First-principles data

[r2SCAN meta-GGA] Sn₄La₃Ge₂ [C2/m]: formation enthalpy = -0.64 eV/atom
[GGA-PBEsol] PtMg₂Sr [Cmcm]: bulk modulus K = 45 GPa
[GAM] double perovskite DyBa₂SbO₆: volume = 15.7 Å³/atom; vs experiment: volume = 14.98 Å³/atom (diffraction)
[r2SCAN meta-GGA] chalcopyrite copper gallium diselenide [I4̄2d], under +3.6% shear between [110] and [001]: strain energy per atom = 3.923 meV atom⁻¹, shearing stress (τ) = 1.589 GPa
[DFT-LDA] PuNTe [P4/nmm], under biaxial strain of +3% in the (001) plane: electronic density of states near the Fermi level (within about 0.2 eV) = 1.953 states/eV per atom, spin polarisation in the vicinity of the Fermi level = 72.80 %, max. atomic spin moment ms = 3.405 Bohr magnetons
[r2SCAN meta-GGA] Ni₂PdFe₂Mn [P4mm]: formation enthalpy = -0.14 eV/atom
[PET-OMAD-S (machine-learned potential)] BAlN₂ [Pca2₁], under biaxial strain of +3% in the (001) plane, other dimensions fixed: strain energy per atom = 28.64 meV atom⁻¹, average in-plane stress (tensile positive) = 18.29 GPa
[r2SCAN meta-GGA] NiO2 [Fm-3m]: electronic density of states near the Fermi level (within about 0.2 eV) = 0.737 states/eV per atom, mean Fermi speed = 2.770 10⁵ m/s
[DFT-LDA] In₂NiLu [Cmcm]: theoretical bandgap = 0.00 eV
[r2SCAN meta-GGA] Rh₂Ir₂ZrY₃ [P4mm]: electronic density of states near the Fermi level (within about 0.2 eV) = 0.462 states/eV per atom
[BLYP] Sn₂AlCo₂ [P3̄m1], under biaxial strain of +2% in the (101̄0) plane, other dimensions fixed: electronic density of states near the Fermi level (within about 0.2 eV) = 0.521 states/eV per atom, strain energy per atom = 7.951 meV atom⁻¹, average in-plane stress (tensile positive) = 3.557 GPa
[rMS-RPBEl] FeB-type titanium monosilicide [Pnma]: volume = 14.9 Å³/atom
[r2SCAN+SOC] PdLa₂As₂ [P6₃/mmc]: volume = 25.4 Å³/atom
[GGA-PBEsol] PdPb [Pnma], on the lattice of PdSn: mean nearest-neighbor separation = 2.689 angstrom, average distance from the Pb site to its 6 nearest neighbors = 2.741 angstrom
[r2SCAN meta-GGA] Cr₂GaNaO₈ [C2/m], under biaxial strain of +1.2% in the (100) plane: strain energy per atom = 1.236 meV atom⁻¹, average in-plane stress (tensile positive) = 1.420 GPa
[HSE06+D3] C₁₅H₃₀InN₃O₃S₃ [P1̄], 1.5 GPa (remark: doubtful: the cell isn't fully relaxed): average electron effective mass = 4.27 m_0
[HLE17] CaBiO3 [R-3]: average electron effective mass = 0.51 m_0
[MACE-MPA-0 (machine-learned potential)] NiCu4In3 [P3m1] (remark: doubtful: it relaxed to a cell whose proportions differ from the given one's by over 8%; without LO-TO splitting): highest phonon wavenumber at q = 0 (without LO–TO splitting) = 236 cm^-1
[MACE-MPA-0 (machine-learned potential)] LiRu₅Hf₄ [P4/mmm]: formation enthalpy = -0.58 eV/atom
[MACE-MPA-0+D3(BJ) (machine-learned potential)] AlScYLaO₆ [R3]: lowest optical-branch frequency at the BZ center (negative for an imaginary mode) = 118.8 cm^-1
[HISS] ZnCaAs [C2/m]: theoretical minimum vertical band gap = 1.367 eV, hole conductivity effective mass (directional harmonic mean) = 0.524 m_0
[DD-r2SCANH] C₁₀H₁₂N₂Te₄ [P1̄]: theoretical bandgap = 3.06 eV
[GGA-PBEsol] potassium oxopentachloromolybdate(V) [I4mm]: volume = 25.1 Å³/atom; vs experiment: K2MoOCl5 (Pnma): volume = 25.21 Å³/atom (diffraction)
[GGA-PBEsol] Y2Ni4AlSi3 [P-4m2], +1.6% biaxial strain in the (001) plane, other dimensions held (remark: doubtful): electronic density of states near the Fermi level (within about 0.2 eV) = 0.540 states/eV per atom
[HSE06 hybrid DFT] V₃TaTi₂C₄ [P3̄m1]: volume = 11.5 Å³/atom
[MS1] PbHg3Te4 [Amm2]: electronic density of states near the Fermi level (within about 0.2 eV) = 0.234 states/eV per atom
[r2SCAN+D3(BJ)] NbS2 [P-6m2], on the lattice of NbSe2: electronic density of states near the Fermi level (within about 0.4 eV) = 0.724 states/eV per atom
[CHGNet 0.3.0 (machine-learned potential)] molybdenum mononitride [P6₃/mmc], under biaxial strain of -1.5% in the (112̄0) plane: volume = 10.2 Å³/atom; vs experiment: unstrained MoN (P63mc): volume = 10.01 Å³/atom (diffraction)
[GGA-PBEsol] ordered Hf₀.₂₅Zr₀.₇₅O₂ [I4̄2m]: median of the optical transition energies = 8.179 eV
[MS1] C₄H₂₀B₄I₂N₂O₆ [P1̄], 3 GPa (remark: doubtful): hole conductivity effective mass (directional harmonic mean) = 6.516 m_0
[r2SCAN meta-GGA] ReRb₃O₄ [Imm2], -1.2% uniaxial strain parallel to [001]: optical absorption threshold at 10 per micron = 3.399 eV, optical reflectance for 589 nm light = 12.71 %, real refractive index (589 nm) = 2.108, imaginary refractive index (589 nm) = 0.023, real refractive index (193 nm) = 1.290, imaginary refractive index (193 nm) = 0.705
[GGA-PBEsol] CuBa₂O₃ [Immm], under biaxial strain of +1.2% in the (001) plane: volume = 16.8 Å³/atom